First-principles data

tetragonal Ga₄CO₄ in I4̄, uniaxial [110] strain of +1.5%
functional: DFT-PBEsol
static relative permittivity: 8.4

tetragonal SnZnCdSe₄ in I4̄
functional: DFT-PBEsol
remark: doubtful
static relative permittivity: 12.1

orthorhombic GaAlBaSe₄ in Ama2, uniaxial [001] strain of -1.5%
functional: DFT-r2SCAN
static relative permittivity: 8.7

orthorhombic SnMg₃K₂P₄ in C222
functional: DFT-PBEsol
static relative permittivity: 15.9

trigonal ScHgRbF₆ in P312, +2.4% strain along [112̄0], no Poisson relaxation
functional: DFT-r2SCAN
static relative permittivity: 7.5

orthorhombic CsHO in Cmc2₁
functional: DFT-PBEsol
static relative permittivity: 12.2

tetragonal strontium selenate in I4₁/a
functional: DFT-PBEsol
static relative permittivity: 9.9

MgSc2SeSTe2 in P1, on the lattice of MgIn2SeSTe2
functional: DFT-r2SCAN
static relative permittivity: 8.4

orthorhombic LaInO3 in Pnma, -1.5% uniaxial strain along [100]
functional: DFT-PBEsol
static relative permittivity: 26.5
experiment: unstrained LaInO3 (orthorhombic perovskite, Pnma): static permittivity 23.7 (single crystal)

triclinic Ga₂ZnSTe₃ in P1
functional: DFT-r2SCAN
static relative permittivity: 11.2

ZnAl2GeN4 in I-42m
functional: DFT-r2SCAN
static relative permittivity: 8.8

tetragonal ZnAgAsS₄ in I4̄
functional: DFT-PBEsol
static relative permittivity: 11.3